DFT results

According to LDA, the (10-10) surface of CdCN2 [R-3m] (4.1 Å film) has a surface energy of 1.08 J/m².
According to PBEsol, a tin substitutional on chromium in KCrO2 [No. 12] (1 out of 8) has a largest spin moment on one atom of 2.746 μB.
At the HSE06 level, Pd substituting for Rh in Sr6Rh2Ag [P-31m] (25% Pd) shows a density of states within about 0.4 eV of the Fermi level of 0.490 states/eV per atom.
At the PET-MAD-S 1.6 (machine-learned potential) level, InGaAl6As6BiSb [No. 8] shows a transverse speed of sound in a polycrystal of 2.672 km/s and an elastic Debye temperature of 300.9 K.
According to r2SCAN+rVV10, the NaAsS2 (001) surface [No. 15] (t_film = 13.7 Å) has a theoretical band gap of 1.34 eV. Experiment gives bulk NaAsS2 (P21/c) a band gap of 2.23 eV.
According to r2SCAN+SOC, a neutral bismuth-site vacancy in In5Bi2Te [No. 42] (supercell size: 32 atoms, reference: pure elements) (remark: doubtful: it includes the strain energy of another functional's geometry) has a formation energy of 0.61 eV.
According to PBEsol, SnGe5 [C2221] (remark: doubtful: it relaxed to a cell whose proportions differ from the given one's by over 8%) has a density of states within about 0.4 eV of the Fermi level of 0.063 states/eV per atom.
At the r²SCAN level, BaCuSn [No. 12] shows a shortest distance between two atoms of 2.564 Å.
According to LDA, the CaRhIrSn2 (100) surface [No. 129] (t_film = 8.8 Å) (remark: doubtful: it includes the strain energy of another functional's geometry) has a surface energy of 1.22 J/m².
At the HSE06 level, the Rb3CrH6 (110) surface [No. 225] (t_film = 9.3 Å) shows an ionization energy of 4.96 eV.
According to HSE06, the (100) surface of ZrPd6Au2 [C2/m] (8.4 Å film) has a work function of 4.69 eV.
At the SevenNet-0 (machine-learned potential) level, Zr substituting for Cu (next to 8 Cu) in beta1-Cu3Al [Fm-3m] (1 in 24) shows a substitution energy of 0.19 eV.
According to r²SCAN, a neutral aluminum antisite on the arsenic site (site 1 of 5) in Ga5Al2As5Sb2 [No. 1] (28-atom host supercell) has a mean outward shift of the defect site's first shell of neighbours of 0.016 Å and a largest shift of a host atom of 0.111 Å.
At the r2SCAN+rVV10 level, a neutral Ru-on-Ti antisite in TiMnRuSi [F-43m] (32-atom cell) shows a density of states within about 0.4 eV of the Fermi level of 0.446 states/eV per atom, a spin polarisation near the Fermi level of -79.24 %, a net spin moment of the cell of 7.961 μB and a largest spin moment on one atom of 1.799 μB.
At the PBEsol level, Br substituting for As in chalcopyrite ZnGeAs2 [I-42d] (1 in 16) shows a theoretical widest gap near the Fermi level of 0.210 eV and a theoretical gap between filled and empty levels of 0.210 eV. Experiment gives undoped ZnGeAs2 (chalcopyrite, I-42d) a band gap of 1.15 eV (300 K).
At the MACE-MPA-0 (machine-learned potential) level, the (100) surface of Ag4Al5 [P-1] (12.1 Å film) shows a surface energy of 0.83 J/m².
According to rev-vdW-DF2, a silicon substitutional on carbon (next to 3 Mo and 3 Ta) in Ta3MoC2 [No. 156] (1 out of 8) has a density of states within about 0.4 eV of the Fermi level of 0.392 states/eV per atom.
According to HSE06+D3, MgWO4 [No. 15] has a theoretical band gap of 5.54 eV. When MgWO4 (P2/c) is measured, the optical gap is 4.17 eV (at an unstated temperature, by ultraviolet–visible spectroscopy, on a sample made by solid-state reaction).
According to PBEsol, the La5Cu4Zn (101) surface [No. 123] (t_film = 7.1 Å) has a surface energy of 1.07 J/m².
At the r2SCAN+SOC level, a neutral Ag vacancy (site 1 of 2) in Ag4Al3 [R3] (28-atom cell, Ag-rich) (remark: doubtful: it includes the strain energy of another functional's geometry) shows a formation energy of 0.56 eV.
According to r²SCAN, a neutral Rh-on-Hf antisite in Hf2RhAl3 [R-3m] (24-atom cell) has a mean outward shift of the defect site's first shell of neighbours of -0.025 Å and a largest shift of a host atom of 0.119 Å.
According to r²SCAN, Co3Zn [P4/mmm] has a magnetic moment of 1.31 μB per atom.
At the PBEsol level, a chromium substitutional on molybdenum (site 1 of 4) in TaMo4CN4 [No. 156] (6.25% Cr substitution) shows a density of states within about 0.4 eV of the Fermi level of 0.404 states/eV per atom, a spin polarisation near the Fermi level of 8.25 %, a net spin moment of the cell of 1.735 μB and a largest spin moment on one atom of 1.676 μB.
At the LDA level, a cobalt substitutional on palladium in PdAl [No. 198] (1 out of 16) shows a density of states within about 0.4 eV of the Fermi level of 0.337 states/eV per atom.
At the SCAN+rVV10 level, the InGa2AlS6 (001) surface [No. 15] (t_film = 9.3 Å) shows an electron affinity of 4.79 eV.
At the r²SCAN level, Pt5InGe [No. 123] shows a lattice constant a of 3.991 Å and a lattice constant c of 7.182 Å.
At the HSE03 level, In2GaAlS6 [No. 15] shows an electron effective mass of 0.28 electron masses.
According to PET-OMat-S (machine-learned potential), an yttrium substitutional on barium (11-fold site) in Ba2InTe4 [No. 11] (1 out of 8) has a substitution energy of 0.68 eV.
At the r²SCAN level, a lead substitutional on antimony (site 2 of 2) in RbSbS2 [No. 2] (25% Pb substitution) shows a lattice constant a of 6.658 Å, a lattice constant b of 6.483 Å, a lattice constant c of 12.24 Å, a mean distance from the doped site to its 4 nearest neighbours of 2.811 Å and a change in volume per atom of 0.846 %.
According to PBEsol, a neutral indium-site vacancy in Hf3Ti2In3 [No. 193] (supercell size: 32 atoms, reference: pure elements) has a formation energy of 2.98 eV.
According to MEAM (force field), the Co4Pd (11-20) surface [No. 166] (t_film = 7.6 Å) has a surface energy of 2.07 J/m².
According to r²SCAN, Ga substituting for B (3-fold site) in Ru2B3 [P63/mmc] (4.17% Ga) has a density of states within about 0.4 eV of the Fermi level of 0.206 states/eV per atom.